Crystal & Symmetry & expt. & Theory & Remark & E_form [eV atom⁻¹] \\
\hline
ordered In0.5Ga0.25Al0.25Sb & P3m1, No. 156 & - & PBEsol & - & -0.07 \\
cadmium scandium oxide (Cd3Sc2O6) & R3m, No. 160 & - & PBEsol & - & -2.12 \\
aluminum telluride (Al3Te4) & Fd-3m, No. 227 & - & PBEsol & - & -0.31 \\
TiBiFe2O6 & R3 & - & WC & doubtful: it includes the strain energy of another functional's geometry & -1.72 \\
barium titanium oxide (BaTi3O6) & P4/mmm, No. 123 & - & PBEsol & - & -2.77 \\
hafnium zirconium tin telluride (Hf2ZrSnTe8) & P2/m, No. 10 & - & vdW-DF-C09 & - & -0.65 \\
CN2TaW2 & P3m1, No. 156 & - & MACE-MPA-0 (machine-learned potential) & - & -0.34 \\
strontium scandium niobium oxide (Sr2ScNbO6) & P4/mmm, No. 123 & - & PBE & - & -3.07 \\
thallium iodide (TlI) & Cmcm, No. 63 & formation enthalpy = -30.18 kcal/mol (from solid iodine) & PET-OMAD-S (machine-learned potential) & doubtful: it includes the strain energy of another functional's geometry & -0.70 \\
kesterite Ag2Se4SiZn & - & - & optB88-vdW & - & -0.36 \\
HfN & P63mc & HfN (Fm-3m): formation enthalpy = -374 kJ/mol (298 K) & LDA & - & -1.62 \\
Na2ZnGeO4 & Pmm2 & - & PBE & - & -1.42 \\
CeCo2Ga2 intermetallic & I4/mmm, No. 139 & - & PBEsol & - & -0.38 \\
B2CS & P3m1, No. 156 & - & rev-vdW-DF2 & - & -0.11 \\
ordered LiGa0.5Al0.5O2 & C2/m, No. 12 & - & LDA & doubtful: it includes the strain energy of another functional's geometry & -2.69 \\
Ca2CuGe & Amm2 & - & PET-OMat-S (machine-learned potential) & - & -0.39 \\
AlB2N3 & P-6m2, No. 187 & - & PBE+D3 & doubtful: it includes the strain energy of another functional's geometry & -0.53 \\
NiCuIn intermetallic & P3m1, No. 156 & - & RPBE & - & 0.10 \\
vanadium chloride (VCl) & Fm-3m, No. 225 & - & AM05 & not the ground state & 0.23 \\
magnesium lead oxide (MgPbO2) & Amm2, No. 38 & - & MACE-MPA-0+D3(BJ) (machine-learned potential) & - & -1.76 \\
Mn3Ni9Ga4 & P4/mmm & - & PBE & - & -0.28 \\
ordered K0.5Li0.5TaO3 & R32, No. 155 & - & TPSS & doubtful: it includes the strain energy of another functional's geometry & -2.62 \\
lead hafnium zirconium oxide (Pb3Hf2ZrO9) & P4/mmm, No. 123 & - & SevenNet-l3i5 (machine-learned potential) & - & -2.49 \\
ClFe2N & P3m1, No. 156 & - & PET-OMat-S (machine-learned potential) & - & -0.18 \\
Nb6WC2O5 & P3m1 & - & revTPSS & doubtful: it includes the strain energy of another functional's geometry & -1.19 \\
In3NP2 & P3m1, No. 156 & - & WC & doubtful: it includes the strain energy of another functional's geometry & 0.01 \\
lanthanum yttrium lutetium oxide (LaYLu2O6) & P4/mmm, No. 123 & - & PBE & doubtful: it includes the strain energy of another functional's geometry & -3.08 \\
gallium scandium nitride (GaSc2N3) & P3m1, No. 156 & - & PET-OMAD-S (machine-learned potential) & - & -1.35 \\
BiGeS4Sb & I-4m2, No. 119 & - & PBEsol & - & -0.23 \\
BiGaO3 & R3c & - & MACE-MPA-0 (machine-learned potential) & - & -1.66 \\
theta-Al2Cu & I4/mcm & formation enthalpy = -9.75 kcal/mol, or -0.141 eV/atom (298 K) & SevenNet-0 (machine-learned potential) & - & -0.17 \\
Tb2CoAl10 intermetallic & I4/mmm, No. 139 & - & PBE & - & -0.31 \\